DFT results

When ZnPtO3 in Cmcm, no. 63 (at p = 4 GPa) is calculated with DFT-PBE, the average volume per atom is 10.4 Å^3/atom.

We ran PET-OMat-S (machine-learned potential) on Ni2LiAg3H4 in Amm2, no. 38 and found that its average volume per atom is 10.3 Å^3/atom.

When Ge2SSe in R-3m (at 0.5 GPa) is calculated with DFT-PBE, the average volume per atom is 21.1 Å^3/atom.

We ran DFT-PBEsol on bcc sodium and found that its average volume per atom is 36.3 Å^3/atom. Experiment gives Na (Im-3m) a volume of 39.49 Å³/atom (293 K, diffraction).

We ran rigid-ion Morse (force field) on magnesium chromite in I41/amd, no. 141 (+2% isotropic strain within the (001) plane) and found that its average volume per atom is 10.7 Å^3/atom. In experiments on unstrained MgCr2O4 (I41/amd), the volume is 10.31 Å³/atom (diffraction).

We ran DFT (r2SCAN) on Hf3Zr3AlSn in R-3, no. 148 and found that its average volume per atom is 21.4 Å^3/atom.

When ZB indium phosphide is calculated with SCAN, the average volume per atom is 25.5 Å^3/atom. Measurements on it find a volume of 25.03 Å³/atom (diffraction).

When MnFe2Ni9 in P-3m1, no. 164 (uniaxial strain ∥ [1-100]: +0.75%) is calculated with MEAM (force field), the average volume per atom is 11.3 Å^3/atom.

We ran GFN1-xTB (tight binding) on Ga4N3Sb in P3m1 (at 0.5 GPa) and found that its average volume per atom is 15.6 Å^3/atom.

We ran DFT-PBEsol on FeNiB2 in Amm2, no. 38 (uniaxial strain ∥ [010]: -1%) and found that its average volume per atom is 7.7 Å^3/atom.

When Sn2Ti2S7Se in P3m1, no. 156 is calculated with PBE+D3(BJ), the average volume per atom is 20.2 Å^3/atom.

We ran SevenNet-0 (machine-learned potential) on tetragonal diplatinum silicide (remark: doubtful) and found that its average volume per atom is 15.8 Å^3/atom. Experimentally, Pt2Si (I4/mmm) has a volume of 15.49 Å³/atom (diffraction).

We ran DFT (r2SCAN) on SnGeSi in P3m1 (+1.2% uniaxial strain along [0001]) and found that its average volume per atom is 25.9 Å^3/atom.

When TaWCN in R3m, no. 160 (uniaxial strain ∥ [0001]: +1.5%) is calculated with DFT-PBEsol, the average volume per atom is 10.7 Å^3/atom.

When Pt2AuAg in P2/m (+1.5% biaxial strain in the (001) plane) is calculated with EAM (force field), the average volume per atom is 15.7 Å^3/atom.

We ran GFN1-xTB (tight binding) on Ge3Si11 in Imm2 (+3% uniaxial strain along [100]) and found that its average volume per atom is 22.8 Å^3/atom.

We ran revPBE on tetragonal perovskite PTO (uniaxial strain ∥ [001]: +1.6%) and found that its average volume per atom is 14.9 Å^3/atom. Experimentally, unstrained PbTiO3 (P4mm) has a volume of 12.66 Å³/atom (90 K, diffraction).

When CrSi2 in P6422 (+1.2% uniaxial strain along [0001]) is calculated with DFT (LDA), the average volume per atom is 11.5 Å^3/atom. As measured, unstrained CrSi2 (P6422) has a volume of 12.02 Å³/atom (diffraction).

When CaAgZn in C2/m, no. 12 (+0.75% isotropic strain within the (001) plane) is calculated with DFT-PBEsol, the average volume per atom is 21.3 Å^3/atom.

When La3AgSiS7 in P63, no. 173 (-1.5% isotropic strain within the (0001) plane) is calculated with DFT-PBE, the average volume per atom is 22.8 Å^3/atom. Experiment gives unstrained La3AgSiS7 (P63) a volume of 22.67 Å³/atom (293 K, diffraction).

When TaNb2N3 in Pmn21 (-0.8% biaxial strain in the (001) plane) is calculated with PET-OMAD-S (machine-learned potential), the average volume per atom is 10.5 Å^3/atom.

When PdSiC in F-43m, no. 216 is calculated with DFT-PBEsol, the average volume per atom is 13.1 Å^3/atom.

When W2Fe4ZnSn in R-3m, no. 166 (spin-paired calculation) is calculated with DFT-PBE, the average volume per atom is 13.3 Å^3/atom.

When FeAsS in P21/c (-0.75% biaxial strain in the (001) plane) is calculated with DFT (r2SCAN), the average volume per atom is 14.0 Å^3/atom. In experiments on unstrained FeAsS (P21/c), the volume is 14.62 Å³/atom (diffraction).